* HfTiSe$_2$Te$_2$ (space group No. 6): LDA density of states within about 0.2 eV of the Fermi energy 0.339 states/eV per atom
* YAuZn$_4$ (space group No. 191): PET-MAD-S 1.6 (machine-learned potential) G$_{Hill}$ 44.36 GPa, E$_{Hill}$ 114.0 GPa, C$_{11}$ 157.7 GPa, C$_{12}$ 56.68 GPa, C$_{13}$ 59.42 GPa, C$_{33}$ 129.8 GPa
* graphite (C) (space group No. 194), neutral hydrogen at an interstitial site (H$_{\mathrm{i}}$), 36-atom simulation cell: LDA (remark: doubtful: the moment doesn't fit the electron count, so bands are partly filled on this k-mesh) calculated energy gap between occupied and unoccupied states 0.000 eV
* Ni$_2$GeSi (space group No. 31): LDA (remark: doubtful: it includes the strain energy of another functional's geometry) ΔE$_f$ -0.47 eV per atom
* ZrTiO$_4$ (space group No. 51): HSE06 calculated minimum direct band gap 3.643 eV [experiment: ZrTiO4 (alloy, Pbcn): band gap 3.65 eV (diffuse reflectance at room temperature)]
* trigonal Pb₃SSeTe (space group P3m1), Bi_{Te} center, sublattice concentration 1/4: PBE lattice parameter a 4.409 Å, unit cell dimension c 10.90 Å, average bond length at the dopant site (6 nearest neighbors) 3.216 Å, relative change in volume per atom -0.403 %
* HCdOCl (space group P63mc), (11-20) surface, 3.7 Å film: r2SCAN+rVV10 (remark: doubtful: it includes the strain energy of another functional's geometry) γ$_{surf}$ 0.49 J/m2
* MgCd$_2$S$_3$ (space group No. 44): HSE06@PBE calculated minimum direct band gap 2.662 eV